| formula | space group | case | experiment | theory | remark | result |
|---|---|---|---|---|---|---|
| La₃YO₆(112̄0) surface | P3m1, No. 156 | 5.8 Å thick film | - | r2SCAN+rVV10 | - | calculated E_g (direct) 2.972 eV |
| PdTaNbS₆ | Cm, No. 8 | - | - | PBE | - | N(E) within ~0.2 eV of E_F 0.153 states/eV per atom |
| ordered Ga₀.₂₅Al₀.₇₅As | Cc, No. 9 | - | - | GFN1-xTB (tight binding) | - | volume 22 Å³/atom |
| ordered LaGa₀.₅Al₀.₅O₃(100) surface | I4/m, No. 87 | 5.4 Å thick film | - | PBEsol | - | conduction band minimum below the vacuum level 2.5 eV |
| Ca4As2Se | P-6m2 | - | - | PBEsol | - | formation energy from the elements -1.2 eV/atom |
| InAl₂N₃ | P3m1, No. 156 | lead on the aluminum site (site 2 of 4), 6.25% Pb substitution | - | SCAN | - | calculated maximum gap around the Fermi energy 0.660 eV; calculated E_gap (HOMO-LUMO) 0.000 eV |
| rock-salt titanium(IV) carbide | - | - | - | PBE | - | N(E) within ~0.4 eV of E_F 0.153 states/eV per atom |
| In4PAs3 | I-42m | neutral As-on-P antisite, 32-atom cell, from the pure elements | - | PBE | - | energy of formation 0.0 eV |
| K2TaNbO6 | Fm-3m | neutral Nb vacancy, 40-atom cell | - | r2SCAN | - | total spin magnetic moment of the cell 5 μB; maximum spin magnetic moment on a single atom 0.529 μB |
| delafossite copper indium oxide(112̄0) surface | R3̄m, No. 166 | 8.3 Å thick film | - | r2SCANh | - | calculated E_g 1.2 eV |
| indium monobismuthide (InBi) | F4̄3m, No. 216 | (110) surface plane, 11.9 Å thick film | - | PBEsol | - | conduction band minimum below the vacuum level 4.1 eV |
| α-gallium mononitride(101̄0) surface | - | 11.0 Å thick film | electron affinity = 4.06 eV ((10-10) face, scanning tunnelling spectroscopy in vacuum) | HSE06@PBE | - | conduction band minimum below the vacuum level 3.7 eV |
| ordered Mg₀.₅CdZn₀.₅SO | Amm2, No. 38 | - | - | PW91 | - | calculated maximum gap around the Fermi energy 1.168 eV; calculated E_gap (HOMO-LUMO) 1.168 eV |
| scandium orthoaluminate (ScAlO₃) | R3c, No. 161 | (112̄0) surface plane, 7.7 Å thick film | - | r2SCAN0 | - | calculated E_g 6.5 eV |
| zinc-blende ZnO | - | neutral lithium interstitial, 32-atom simulation cell, Zn-rich chemical potentials | - | PET-OMat-S (machine-learned potential) | - | energy of formation -0.4 eV |
| Al₃PAs₂(100) surface | I4̄m2, No. 119 | 7.9 Å thick film | - | PBEsol | doubtful: it includes the strain energy of another functional's geometry | surface energy 0.8 J/m2 |